r²SCAN predicts that a Ni-on-Cu substitution (Ni_{Cu}) in theta-CuGa2 (1 in 8) has a near-Fermi-level density of states (DOS, window half-width ≈ 0.4 eV) of 0.236 states/eV per atom.
PBE predicts that CsAlO2 (cesium aluminum oxide) [Fd-3m] has a lattice parameter along the a axis of 8.213 Å. As measured, CsAlO2 (Fd-3m) has a = 8.098 Å (diffraction).
vdW-DF-C09 gives a 2D slab of ZrSeTe [P3m1] (2 layers) a cleavage energy of 0.4 J m⁻².
PET-MAD-S 1.6 (machine-learned potential) gives a Sn-on-Si substitution (Sn_{Si}) (next to 4 Al, 1 Si and 5 W) in W2AlSi3 (tungsten aluminum silicide) [P4mm] (1 in 12) a substitution energy of 1.9 eV.
LDA gives ordered PbHf0.5Ti0.5O3 [I4/m] a formation enthalpy of -2.8 eV/atom.
LDA predicts that Cu substituting for Ag in Li2AgIn [F-43m] (1 in 8) has a near-Fermi-level density of states (DOS, window half-width ≈ 0.4 eV) of 0.333 states/eV per atom.
AM05 gives the (11-20) facet of Cd2ZnS2Se [P3m1] (6.2 Å film) a VBM depth below vacuum of 5.7 eV.
LAK predicts that H2FeSO5 [C2/c] has a calculated energy gap between occupied and unoccupied states of 1.012 eV.
LDA predicts that an Al-on-Mg substitution (Al_{Mg}) (site 3 of 3) in CdMg5Te6 (cadmium magnesium telluride) [C2] (1 in 15) has a lattice parameter along the a axis of 7.195 Å, a unit cell dimension b of 4.211 Å, a c lattice constant of 20.43 Å, an average nearest-neighbor distance at the 6-coordinate dopant site of 2.863 Å and a ΔV_atom/V_atom of -0.327 %.
PBE gives the (11-20) facet of Si2CGe [R3m] (3.4 Å film) a VBM depth below vacuum of 4.8 eV.
PBE gives the (11-20) facet of ordered CdS0.5Se0.5 [R-3m] (7.9 Å film) a calculated band gap of 0.3 eV.
LDA predicts that ordered Cd0.25Zn0.75O [Pm] has a direction-averaged hole mass mh (harmonic mean) of 0.327 m0.
PBE+D3 gives a 2D slab of ordered In0.5Ga0.5Se [P3m1] (2 layers) an E_vac − E_CBM of 4.6 eV.
PET-OMAD-S (machine-learned potential) gives a neutral Ge-on-W antisite (next to 2 Ge and 8 Si) in W3Ge2Si4 [Fmm2] (27-atom cell, from the pure elements) a defect formation energy of 4.1 eV.
PBE+D3 gives the (11-20) facet of CdInAlO4 (cadmium indium aluminum oxide) [R3m] (8.3 Å film) an E_vac − E_CBM of 4.7 eV.
PBEsol gives a Sb-on-Te substitution (Sb_{Te}) in wurtzite MgTe (1 in 18) a calculated maximum bandgap in the neighbourhood of the Fermi energy of 1.956 eV and a calculated energy gap between occupied and unoccupied states of 0.000 eV. When undoped MgTe (β, wurtzite, P63mc) is measured, the band gap is 3.49 eV (direct).
PET-MAD-S 1.6 (machine-learned potential) predicts that In4Ga2AsP2Sb3 [P1] has a Hill shear modulus of 28.24 GPa, an aggregate Young's modulus Y (VRH) of 71.94 GPa, a frequency of the highest optical mode at Γ in the computed cell of 319.7 1/cm, an energy relative to the composition-weighted average of In4Ga2P3Sb3 and In4Ga2As3Sb3 in their C2 forms of -0.715 meV atom⁻¹, a νH of 0.274 and a Vickers hardness HV from an empirical formula of 4.264 GPa.
PBE+rVV10L predicts that a neutral O monovacancy (V_{O}) (next to 1 Mg and 3 Zn) in ordered Mg0.5Zn0.5O [P3m1] (36-atom cell, from the pure elements) (remark: doubtful: it includes the strain energy of another functional's geometry) has a defect formation energy of 4.1 eV.
PBE+D3(BJ) gives a 2D slab of CdSn5O6 (cadmium tin oxide) [Pmm2] (2 layers) (remark: doubtful) a VBM depth below vacuum of 3.7 eV.
PBE predicts that the (010) surface of WIrO4 [Cmmm] (6.6 Å film) (remark: doubtful: it includes the strain energy of another functional's geometry) has a γ_surf of 1.1 J m⁻².
LDA gives the (111) facet of L12 TiNi3 [Pm-3m] (4.1 Å film) (remark: doubtful: it includes the strain energy of another functional's geometry) a γ_surf of 2.6 J m⁻².
PBE predicts that the (100) facet of TiWGe2Si2 [C2] (8.3 Å film) (remark: doubtful: it includes the strain energy of another functional's geometry) has a γ_surf of 1.4 J m⁻².
SevenNet-0 (machine-learned potential) gives N substituting for O in rock-salt ZnO [Fm-3m] (1 in 16) a substitution energy of 3.9 eV.
SevenNet-l3i5 (machine-learned potential) gives the (100) facet of TiSi (titanium silicide) [Cmmm] (9.0 Å film) a γ_surf of 1.4 J m⁻².